Simulation summary

| Formula | Space group | Case | lab value | Theory | Result |
|---|---|---|---|---|---|
| ordered Al0.5Sc0.5N | C2/m | - | - | r2SCAN | lattice parameter a 15.76 angstrom; unit-cell edge length b 3.033 angstrom; c lattice constant 5.286 angstrom; theoretical density 4.173 g cm⁻³; average distance from each atom to its closest neighbor 2.106 angstrom; β (conventional cell) 109.2 ° |
| In6N3PAs2 | P31m | - | - | r2SCAN | lattice parameter a 6.713 angstrom; c lattice constant 6.491 angstrom; theoretical density 5.977 g cm⁻³; average distance from each atom to its closest neighbor 2.290 angstrom |
| Cd4MgZnSe5Te | Cm | (001) biaxial strain, ε = -3% | - | HSE06 | lattice parameter a 15.54 angstrom; unit-cell edge length b 4.188 angstrom; c lattice constant 10.61 angstrom; theoretical density 5.289 g cm⁻³; average distance from each atom to its closest neighbor 2.571 angstrom; smallest first-neighbour distance of selenium 2.492 angstrom |
| Cu3Ni3Sn2 | Fmmm | (100) biaxial strain, ε = -1.5% | - | r2SCAN | lattice parameter a 7.449 angstrom; unit-cell edge length b 7.380 angstrom; c lattice constant 7.593 angstrom; theoretical density 9.613 g cm⁻³; average distance from each atom to its closest neighbor 2.622 angstrom; smallest first-neighbour distance of copper 2.622 angstrom |
| In2GaP2Sb | I-4m2 | at 0.5 GPa | - | r2SCAN | lattice parameter a 4.201 angstrom; c lattice constant 17.94 angstrom; theoretical density 5.068 g cm⁻³; average distance from each atom to its closest neighbor 2.532 angstrom; smallest first-neighbour distance of antimony 2.753 angstrom; longest Sb–X distance (X = first-shell neighbor) 2.753 angstrom |
| CsPbTlCl6 | P312 | (11-20) biaxial strain, ε = +2% | - | r2SCAN | lattice parameter a 7.320 angstrom; c lattice constant 7.679 angstrom; theoretical density 3.614 g cm⁻³; average distance from each atom to its closest neighbor 2.749 angstrom; smallest first-neighbour distance of lead 2.888 angstrom; longest Pb–X distance (X = first-shell neighbor) 2.927 angstrom |
| SrAg2PbCl6 | R-3 | - | - | r2SCAN | lattice parameter a 7.060 angstrom; c lattice constant 20.38 angstrom; theoretical density 4.095 g cm⁻³; average distance from each atom to its closest neighbor 2.733 angstrom; smallest first-neighbour distance of chlorine 2.692 angstrom; longest Cl–X distance (X = first-shell neighbor) 2.900 angstrom |
| orthorhombic YAlO3 | - | - | a = 5.329, b = 7.37, c = 5.178 Å (single crystal, single-crystal X-ray diffraction, on the paper's own axes), density 5.35 g/cm³ (orthorhombic perovskite) | r2SCAN | lattice parameter a 5.326 angstrom; unit-cell edge length b 7.378 angstrom; c lattice constant 5.180 angstrom; theoretical density 5.348 g cm⁻³; average distance from each atom to its closest neighbor 1.972 angstrom; smallest first-neighbour distance of yttrium 2.253 angstrom |
| Cd3ZnSe3Te | Cm | at 3 GPa | - | HSE06 | lattice parameter a 15.80 angstrom; unit-cell edge length b 4.245 angstrom; c lattice constant 7.388 angstrom; theoretical density 5.808 g cm⁻³; average distance from each atom to its closest neighbor 2.552 angstrom; smallest first-neighbour distance of selenium 2.452 angstrom |
| cristobalite-type BAsO4 | I-4 | - | a = 4.458, c = 6.796 Å, density 3.64 g/cm³ (tetragonal, 298 K) | r2SCAN | lattice parameter a 4.495 angstrom; c lattice constant 6.824 angstrom; theoretical density 3.606 g cm⁻³; average distance from each atom to its closest neighbor 1.508 angstrom; smallest first-neighbour distance of oxygen 1.471 angstrom; longest O–X distance (X = first-shell neighbor) 1.471 angstrom |
| KRbTl2O2 | Cm | (010) biaxial strain, ε = -0.8% | - | r2SCAN | lattice parameter a 13.26 angstrom; unit-cell edge length b 3.671 angstrom; c lattice constant 6.286 angstrom; theoretical density 6.407 g cm⁻³; average distance from each atom to its closest neighbor 2.465 angstrom; smallest first-neighbour distance of rubidium 2.792 angstrom |
| L21 ZrRu2Sn | - | - | - | r2SCAN | lattice parameter a 6.434 angstrom; theoretical density 10.28 g cm⁻³; average distance from each atom to its closest neighbor 2.786 angstrom; mean Sn–neighbor distance (8 nearest neighbors) 2.786 angstrom |